We ran PBE0 on zinc-blende cadmium monosulfide (F-43m, no. 216) (at a pressure of 3 GPa) and found that its calculated Eg is 2.70 eV. When CdS (sphalerite, F-43m) at ambient pressure is measured, the band gap is 2.42 eV (298 K).
When PtNiSi2 (Pmc21, no. 26) (uniaxial [010] strain of +1%) is calculated with DFT (PBE), the calculated Eg is 0.00 eV.
We ran LAK on NbW6 (Fmmm, no. 69) (uniaxial [100] strain of -1%) and found that its calculated Eg is 0.00 eV.
When HfGeSi2O8 (Imm2, no. 44) is calculated with HSE06@PBE, the calculated Eg is 4.57 eV.
When CdZnO2 (P3m1) (-2.25% biaxial strain in the (0001) plane) is calculated with hybrid DFT (HSE06), the calculated Eg is 1.41 eV.
We ran r2SCAN+rVV10 on ScTaMn4 (P-6m2, no. 187) and found that its calculated Eg is 0.00 eV.
When TaNbO5 (Pmn21, no. 31) ((001) in-plane biaxial strain of +1.5%) is calculated with HSE06@PBE, the calculated Eg is 4.04 eV.
When ZrSi5N8 (I-4) is calculated with vdW-DF-C09, the calculated Eg is 3.26 eV.
We ran PBE0@PBE on GaAl2P3 (Cm) (+1.5% uniaxial strain along [001]) and found that its calculated Eg is 2.97 eV.
We ran HSE06@PBE on a free-standing 2D crystal of diantimony trisulfide (εxx = +4.8%, other strain components zero, x ∥ shortest lattice vector) and found that its calculated Eg is 0.83 eV.
When zinc-blende SiGe is calculated with hybrid DFT (HSE06), the calculated Eg is 1.18 eV. When Si0.5Ge0.5 (alloy, amorphous) is measured, the optical gap is 1.43 eV (film, hydrogenated a-Si,Ge:H, about 50 at.% Ge, magnetron sputtered, Tauc plot).
When Pb4SnS5 (I4/mmm, no. 139) (with the lattice vectors of Pb4SnSe5) is calculated with HSEsol, the calculated Eg is 0.64 eV. In experiments on unstrained Pb0.8Sn0.2S (alloy, Pnma), the band gap is 1.22 eV (295 K, diffuse reflectance).